DFT results

Calculations on CoCu2Be2 (I4/mmm) with DFT (PBE) yield a density of 6.94 g/cm^3, an E_hull (compound itself excluded from the hull) of -48 meV atom⁻¹, a cohesive energy E_c of 4.12 eV per atom and a Fermi-level density of states of 0.23 per eV per atom. As measured, AlPS4 (P222) has a volume of 23.99 Å³/atom (diffraction). With r2SCAN+rVV10, we obtain for AlPS4 (P-42c) a mean atomic volume of 26.4 Å^3/atom.